Computed values

At the GGA-PBE level, anosovite-type Ta$_{3}$N$_{5}$ (ε$_{biax}$ = -1.2% in the (001) plane) shows a longest distance from N to its first shell of neighbours of 2.257 Å and a strain normal to the (001) plane of 0.961 %.

According to optB88-vdW, ordered Ge$_{0.5}$Si$_{0.5}$O$_{2}$ (Cmmm) (+2% uniaxial deformation along [010]) has a calculated band gap of 2.44 eV.

At the PET-MAD-S 1.6+D3(BJ) (machine-learned potential) level, Li2SiO3 (Cmc21) (-1.2% biaxial strain in the (001) plane) shows a volume of 9.4 Å³ per atom. When unstrained Li2SiO3 (Cmc21) is measured, the volume is 9.83 Å³/atom (298 K, diffraction).

At the LDA level, SrAl$_{4}$ (I4/mmm) (ε$_{biax}$ = +0.8% in the (100) plane) shows a lowest optical phonon at the zone centre (negative if imaginary) of 58.53 cm⁻¹.

At the SevenNet-0 (machine-learned potential) level, Cd$_{2}$SnSe$_{3}$ (P-3m1) shows a volume of 25.1 Å³ per atom.

According to SevenNet-0 (machine-learned potential), NiPt6Ga (P4/mmm) has a bulk modulus of 227 GPa.

At the LDA level, PbPd$_{3}$S$_{4}$ (Pmmm) (keeping the PbPt$_{3}$S$_{4}$ lattice) shows a mean distance to the nearest neighbour of 2.358 Å and a mean distance from the Pd site to its 4 nearest neighbours of 2.300 Å.

According to vdW-DF-C09, ordered AlAs$_{0.75}$Sb$_{0.25}$ (Amm2) has a volume of 24.8 Å³ per atom.

At the GGA-PBE level, CdSnAs$_{2}$ (R-3m) (remark: doubtful: it includes the strain energy of another functional's geometry) shows an energy relative to the I-42d structure of 142.0 meV/atom.

According to TPSS, a sheet of As4Se4BrClI2 (+0.75% uniaxial strain along a shortest lattice vector) (remark: doubtful: the k-points may have missed a band edge, or a crossing of bands) has an electron affinity of 4.04 eV.

At the PBE+D3(BJ) level, SnPtS4 (P3m1) shows a mean electron mass of 0.55 electron masses.

According to GLLB-SC, GeSiN$_{2}$O (P2$_{1}$) (ε$_{biax}$ = +2.4% in the (001) plane) (remark: doubtful) has a hole mass (harmonic mean over directions) of 6.105 m_e.

According to r²SCAN, ordered Sn$_{0.75}$Si$_{0.25}$ (P-4m2) (-0.8% uniaxial deformation along [110]) has a lattice constant a of 4.427 Å, a lattice constant c of 6.328 Å, a density of 5.144 g/cm³, a mean distance to the nearest neighbour of 2.685 Å, a shortest distance from Si to its first shell of neighbours of 2.646 Å and a longest distance from Si to its first shell of neighbours of 2.646 Å.

At the GGA-PBEsol level, GaBP2 (P3m1) shows a bulk modulus of 110 GPa.

According to GGA-PBE, Ti2TaNbCo8 (R3m) has a density of states within about 0.4 eV of the Fermi level of 1.473 states/eV per atom.

At the GGA-PBEsol level, LaAuO2 (R-3m) (at 10 GPa) shows a lattice constant a of 3.730 Å, a lattice constant c of 17.41 Å, a density of 8.739 g/cm³ and a mean distance to the nearest neighbour of 2.054 Å.